Compound; Space group; System; Functional; Remark; Result; expt.
Hg2Te2Se3S; Cm; -; r2SCAN+D4; doubtful: it includes the strain energy of another functional's geometry; energy of formation -0.11 eV per atom; -
scandium yttrium indium oxide Sc6YInO12; R-3; -; PBEsol; -; "elastic constant C33 243.4 GPa; elastic constant C44 72.61 GPa; Poisson's ratio (Hill average) 0.318; longitudinal speed of sound in a polycrystal 7.726 km/s; transverse speed of sound in a polycrystal 3.993 km/s; elastic Debye temperature 576.0 K"; -
Ga2AlP2As; Imm2; biaxially strained by +2% in the (010) plane; r²SCAN; without LO-TO splitting; top optical phonon 423 cm⁻¹; -
yttrium tantalum oxide Y3TaO7; Cmcm; -; PBEsol; -; volume 13.0 Å³ per atom; Y3TaO7 (C2221): volume = 13.17 Å³/atom (diffraction)